- MoO₆Re (space group P4mm): PBEsol V/N 13.5 Å³/atom
- BSb₂Sc (space group Pmma): r²SCAN+rVV10 (remark: doubtful: it includes the strain energy of another functional's geometry) E_f 0.22 eV/atom
- AsBiGeTe₄ (space group I4̄m2): PET-OMAD-S (machine-learned potential) lowest optical-branch frequency at the BZ center (negative for an imaginary mode) -126.7 1/cm
- Cu₄MgSn (space group P6̄m2), at p = 10 GPa: PBEsol a-axis length 4.245 angstrom, cell length c 5.089 angstrom, density 8.306 g/cm³, mean nearest-neighbour distance 2.459 angstrom, ⟨d⟩ from the Sn site to its 11 NNs 2.646 angstrom
- CHf₂NTi₄ (space group P3̄m1): LDA V/N 14.2 Å³/atom
- Sn2S3Se (space group Pmc21), +2.4% uniaxial strain along [010], other dimensions held: PBE+D3(BJ) me* 0.34 m0
- B₂Fe₃Ni (space group Fmm2), (001) in-plane biaxial strain of +1%: LDA DOS near EF (about ±0.2 eV) 1.044 states/eV per atom, spin polarization P close to the Fermi level -27.38 %, maximum spin magnetic moment on a single atom 1.632 μB, strain energy per atom 1.927 meV atom⁻¹, mean in-plane stress σ∥ (positive = tensile) 3.408 GPa
- B20 FeSi, +2.4% uniaxial strain parallel to [001]: HSE06 (remark: doubtful: the step to a band edge, which was taken from another method's bands, may not hold here) theoretical VBM–CBM gap 1.41 eV; vs experimental value: unstrained FeSi (P213): band gap = 0.04 eV (approximate value, correlation-induced gap)
- ordered Ge₀.₂₅Si₀.₇₅O₂ (space group C2/m): PBEsol V/N 8.2 Å³/atom
- Cd₂GaIn₃O₈ (space group R3̄m): PBEsol+D3(BJ) (remark: doubtful: it includes the strain energy of another functional's geometry) E_f -1.59 eV/atom
- ordered Ge₀.₅Si₀.₅O₂ (space group P2₁), (001) in-plane biaxial strain of +0.8%: PBEsol (remark: doubtful) harmonic mean of the directional hole effective masses 2.774 m0
- Mn₂Nb₃V₃ (space group R3m): vdW-DF-cx DOS near EF (about ±0.2 eV) 1.076 states/eV per atom
- ordered LiCl₀.₅Br₀.₅ (space group R3̄m): r²SCAN+SOC theoretical direct gap Eg,dir 6.017 eV
- ordered Na₀.₅Li₀.₅Cl (space group P4/mmm), (001) in-plane biaxial strain of -3%: PBE ⟨ε∞⟩ 2.707, directionally averaged long-wavelength refractive index 1.645, optical anisotropy Δn (ne − no) 0.006
- CaP₂Ru₂ (space group I4/mmm): PBEsol density 6.447 g/cm³, mean nearest-neighbour distance 2.479 angstrom, a-axis length 4.031 angstrom, cell length c 9.641 angstrom, ⟨d⟩ from the Ru site to its 4 NNs 2.319 angstrom; vs experimental value: a = 4.046, c = 9.771 Å (ThCr2Si2 type)
- MnBi2Te4, sheet, +3% biaxial strain in its plane: WC total magnetic moment per atom 0.71 Bohr magnetons per atom
- GeI₃Tl (space group R3m), under uniaxial strain of +1.6% in the [0001] direction, other dimensions fixed: LDA harmonic mean of the directional hole effective masses 0.286 m0
- AgCuSe (space group Cmcm), shear strain of +1.8% between the [001] and [100] directions: r²SCAN theoretical VBM–CBM gap 0.15 eV
- BN₂Sc (space group Pna2₁): LDA theoretical VBM–CBM gap 1.74 eV
- F₆K₂Sn (space group P3̄): HSE06@PBE theoretical VBM–CBM gap 7.68 eV
- BaIP (space group Cc): PBE shortest I–neighbor distance in the first coordination shell 2.631 angstrom, distance from I to its farthest first-shell neighbor 2.631 angstrom
- Ge₄Si₃Ta (space group P4̄3m): PBE compression modulus 70 GPa
- PbCaRu2O6 (space group I-42m): r²SCAN (remark: doubtful: it includes the strain energy of another functional's geometry) E_f -1.62 eV/atom
- H₂Mg₂O₅Si (space group Imm2), (001) in-plane biaxial strain of +1%: SCAN me* 0.47 m0
- C₅Ta₃Zr₂ (space group C2/m): PBE (remark: doubtful: it includes the strain energy of another functional's geometry) E_f -0.82 eV/atom
- In4Al2N3As3 (space group Pmm2), -3% biaxial strain in the (001) plane: PBEsol V/N 18.8 Å³/atom
- Ge₂N₄Si (space group I4̄2d), (100) in-plane biaxial strain of -1.5%: PBEsol strain energy per atom 4.206 meV atom⁻¹, mean in-plane stress σ∥ (positive = tensile) -4.096 GPa
- Pb2SSe (space group P4/mmm), -2.4% biaxial strain in the (001) plane: PBE strain energy per atom 14.85 meV atom⁻¹, mean in-plane stress σ∥ (positive = tensile) -3.659 GPa
- Cu2InGaO4 (space group P2/m): PBEsol lowest optical-branch frequency at the BZ center (negative for an imaginary mode) 49.04 1/cm
- hexagonal diamond Si (space group P63/mmc): WC V/N 20.1 Å³/atom; vs experimental value: Si (Fd-3m): volume = 20.02 Å³/atom (diffraction)
- O₆Pb₂TiZr (space group Pmm2), (010) in-plane biaxial strain of +1.2%: LDA V/N 13.4 Å³/atom
- ordered ZrS₀.₇₅Se₁.₂₅ (space group P3m1), lattice fixed to that of Pt₄S₃Se₅: rev-vdW-DF2 mean nearest-neighbour distance 2.554 angstrom, ⟨d⟩ from the Zr site to its 6 NNs 2.572 angstrom